Calculated properties

Formula & Space group & experiment & Functional & Remark & Average volume per atom [Å³/atom] \\
\hline
Al$_{2}$Ni$_{2}$CoTi & #38 & - & EAM (force field) & doubtful: it relaxed to a cell whose proportions differ from the given one's by over 8% & 13.6 \\
2H-tungsten(IV) sulfide & #194 & volume 17.68 Å³/atom (diffraction) & LDA & - & 16.9 \\
Au$_{4}$V & #87 & - & PBE & - & 17.2 \\
Pd$_{2}$Rh & #12 & - & PBE & - & 14.9 \\
YSc$_{2}$N$_{3}$ & #164 & - & SevenNet-0 (machine-learned potential) & - & 12.6 \\
BiSbTe$_{3}$ & #160 & - & PET-MAD-S 1.6+D3(BJ) (machine-learned potential) & - & 33.9 \\
Al$_{2}$Ga$_{3}$InAs$_{4}$N$_{2}$ & #8 & - & SevenNet-0 (machine-learned potential) & - & 19.5 \\
Co2Ir2C & P4/mmm & - & PET-OMat-S (machine-learned potential) & - & 11.8 \\
GaAs (gallium monoarsenide) & #194 & GaAs (F-43m): volume 22.59 Å³/atom (diffraction) & PET-OMat-S (machine-learned potential) & - & 19.7 \\
AlGa$_{2}$P$_{3}$ & #156 & - & PET-MAD-S 1.6 (machine-learned potential) & - & 20.3 \\
Zn2Al3CrS8 & R-3m & - & PET-OMat-S (machine-learned potential) & - & 18.2 \\
K$_{2}$O$_{6}$BrCl & #160 & - & r2SCAN & - & 16.6 \\
ordered In$_{0.5}$Ga$_{0.5}$S & #160 & - & PBE+D3(BJ) & - & 23.7 \\
AlGa$_{3}$InP$_{2}$As$_{3}$ & #8 & - & PET-OMAD-S (machine-learned potential) & - & 22.7 \\
3R-MoS2 & R3m & volume 17.73 Å³/atom (diffraction) & CHGNet 0.3.0+D3(BJ) (machine-learned potential) & - & 17.4 \\
In2Al2AsPSb2 & Pm & - & PBE & - & 28.9 \\
In$_{3}$ScO$_{6}$ & #8 & - & r2SCAN & - & 13.0 \\
TiAl & P-6m2 & - & PBE & - & 16.7 \\
Na3InCo2O6 & C2/m & - & PBEsol & - & 10.4 \\
IrSr$_{3}$NaO$_{6}$ & #167 & volume 14.08 Å³/atom (diffraction) & MACE-MPA-0 (machine-learned potential) & - & 14.5 \\
GeSn3O8 & Pmmm & - & SevenNet-0 (machine-learned potential) & - & 11.9 \\
ordered Si$_{0.5}$Ge$_{2.5}$N$_{4}$ & #82 & - & PBEsol & - & 11.0 \\
face-centered cubic elemental magnesium & - & Mg (P63/mmc): volume 23.24 Å³/atom (diffraction) & PET-MAD-S 1.6 (machine-learned potential) & - & 22.9 \\
Al$_{3}$Cu$_{2}$Ag & #10 & - & PBEsol & - & 14.2 \\